{"formula": "BaOs2F12", "sg": "P-1", "xc": "r²SCAN+rVV10", "computed min. direct gap [eV]": 2.15, "computed band gap with SOC [eV]": 1.81}
{"formula": "Cl5 Cs2 Hg1 K1", "sg": "Cmc2_1, orthorhombic", "xc": "r²SCAN+rVV10", "computed min. direct gap [eV]": 2.66, "computed band gap with SOC [eV]": 2.58}
{"formula": "Mn3F8·12H2O", "sg": "P-1, triclinic", "xc": "HSE06 hybrid DFT", "computed min. direct gap [eV]": 2.80}
{"formula": "Ag2Te3S", "sg": "Cc", "xc": "HSE06 hybrid DFT", "computed min. direct gap [eV]": 0.60, "computed band gap with SOC [eV]": 0.32, "computed SOC-corrected minimum direct gap [eV]": 0.55}
{"formula": "Ag3AmF8", "sg": "C2/m", "xc": "HSE06 hybrid DFT", "computed min. direct gap [eV]": 0.88}
{"formula": "Ho-211 (BaHo2CuO5)", "xc": "HSE06 hybrid DFT", "remark": "4f levels left out", "computed min. direct gap [eV]": 3.75}
{"formula": "orthorhombic perovskite strontium hafnium oxide", "sg": "Pnma, orthorhombic", "xc": "HSE06 hybrid DFT", "computed min. direct gap [eV]": 5.86, "computed band gap with SOC [eV]": 5.75, "computed SOC-corrected minimum direct gap [eV]": 5.75, "experiment": "SrHfO3 (Pnma): band gap 6.1 eV (film, spectroscopic ellipsometry)"}
{"formula": "Ac3 Cs3 O8 Pu1", "sg": "R-3m, rhombohedral", "xc": "HSE06 hybrid DFT", "computed min. direct gap [eV]": 3.24}
{"formula": "Rb4 S5 Te2", "sg": "Cm, monoclinic", "xc": "r²SCAN+rVV10", "computed min. direct gap [eV]": 1.59, "computed band gap with SOC [eV]": 1.52}
{"formula": "Ba2 O6 Re1 Zn1", "sg": "Fm-3m, cubic", "xc": "HSE06 hybrid DFT", "computed min. direct gap [eV]": 1.37}
{"formula": "meyerhofferite (CaB3O3(OH)5·H2O)", "xc": "HSE06 hybrid DFT", "computed min. direct gap [eV]": 7.58, "computed band gap with SOC [eV]": 7.58}
{"formula": "half-Heusler YNiSb", "xc": "HSE06 hybrid DFT", "computed min. direct gap [eV]": 1.50, "computed band gap with SOC [eV]": 0.38, "computed SOC-corrected minimum direct gap [eV]": 1.31}